DFT results

DFT (LDA) gives rock-salt GeSe (Fm-3m) a longitudinal sound velocity vl (polycrystalline) of 4.839 km/s, a S-wave velocity of the polycrystalline material of 2.955 km/s and a Debye temperature from elastic constants of 352.2 K.

PET-OMAD-S (machine-learned potential) predicts that CsW2N6 (Fd-3m) has an atomic volume of 16.9 Å3/atom.

DFT-PBE gives lanthanum(III) oxide (P6/mmm) (initial space group P-62m) (remark: doubtful: it includes the strain energy of another functional's geometry) a formation energy per atom of -3.17 eV per atom. Experimentally, La2O3 (P-3m1) has a formation enthalpy of -1796 kJ/mol.

RPBE predicts that ZrTiGe2 (Pmmn) has a computed VBM–CBM gap of 0.00 eV.

DFT-PBE predicts that Cd4Zn4STe7 (Cm) ((100) biaxial strain, ε = -2%) has an atomic volume of 30.8 Å3/atom.

MACE-MPA-0 (machine-learned potential) gives In2ScGaO6 (P-6m2) a second-order elastic constant C44 of 73.92 GPa, a Poisson's ratio (Hill) of 0.317, a longitudinal sound velocity vl (polycrystalline) of 6.388 km/s, a S-wave velocity of the polycrystalline material of 3.309 km/s and a Debye temperature from elastic constants of 473.5 K.

DFT-PBEsol predicts that zinc-blende ZnSe (F-43m) ((001) biaxial strain, ε = +1%) has a ρ of 5.308 g cm⁻³, a mean distance to the closest neighbouring atom of 2.448 Å, a minimum first-shell distance around Zn of 2.448 Å, a longest Zn–X distance (X = first-shell neighbor) of 2.448 Å and an out-of-plane strain ε⊥ for the (001) orientation of -1.202 %. Experiment gives unstrained ZnSe (zincblende, F-43m) a density of 5.27 g/cm³.

rev-vdW-DF2 predicts that hexagonal boron nitride (under uniaxial strain of -1.6% in the [1-100] direction) has a mean strain normal to the load axis of 0.139 %.

GW (G₀W₀@PBE) predicts that GaAl2Sb3 (P3m1) ((10-10) biaxial strain, ε = +0.8%) has a computed min. direct gap of 0.977 eV.

PET-OMat-S (machine-learned potential) gives SrCaAl2O6 (P4/mmm) an atomic volume of 10.9 Å3/atom.

DFT-PBEsol gives Cu2NCl (C2) a cell length a of 4.356 Å, a cell length b of 4.357 Å, a lattice constant c of 5.975 Å, a ρ of 5.171 g cm⁻³, a mean distance to the closest neighbouring atom of 2.029 Å and a conventional-cell β of 90.72 °.

HSE06@PBE gives CuPt-ordered InGaP2 (R3m) (pressurized to 0.5 GPa) a computed min. direct gap of 1.491 eV. Measurements on Ga0.5In0.5P (CuPt-ordered, R3m) at ambient pressure find a band gap of 1.85 eV (298 K, ordered alloy, smallest gap observed).

MACE-MPA-0 (machine-learned potential) predicts that ZrSiC2 (P3m1) ((0001) biaxial strain, ε = -1%) (remark: without LO-TO splitting) has a highest phonon wavenumber at q = 0 (without LO–TO splitting) of 712 cm⁻¹.

DFT-PBEsol gives TiNbAlC (P-6m2) (+1% uniaxial strain along [0001]) an atomic volume of 14.0 Å3/atom.

PBE+U gives CsMgGdS3 (Cmcm) an atomic volume of 29.8 Å3/atom.

DFT-PBE gives PdPt3Se3Te (Pm) (remark: doubtful: it includes the strain energy of another functional's geometry) a formation energy per atom of -0.26 eV per atom.

MACE-MPA-0 (machine-learned potential) predicts that MnFe2Co4Ni5 (Pmmm) (pressurized to 8 GPa) has an atomic volume of 10.8 Å3/atom.

LAK predicts that Y2PdInSi4 (P4/mmm) has a density of electronic states g(E) within roughly 0.2 eV on either side of the Fermi level of 0.418 states/eV per atom.

DFT-r2SCAN gives Ti3C2Sn MAX phase a formation energy per atom of -0.93 eV per atom.

DFT-PBE predicts that Sr2HfRuO6 (C2/m) ((001) biaxial strain, ε = -1%) has an atomic volume of 13.0 Å3/atom.

DFT-PBEsol gives WMoCoB2 (Cmmm) a density of electronic states g(E) within roughly 0.2 eV on either side of the Fermi level of 0.651 states/eV per atom.

DFT-r2SCAN predicts that Hf3Zr3N4O6 (Cm) has a minimum first-shell distance around Hf of 1.982 Å and a longest Hf–X distance (X = first-shell neighbor) of 2.299 Å.

DFT (LDA) predicts that NiAs-type niobium(II) sulfide has an atomic volume of 14.8 Å3/atom. As measured, it has a volume of 15.42 Å³/atom (diffraction).

PET-OMat-S (machine-learned potential) predicts that Pb7SeTe6 (C2/m) has a formation energy per atom of -0.43 eV per atom.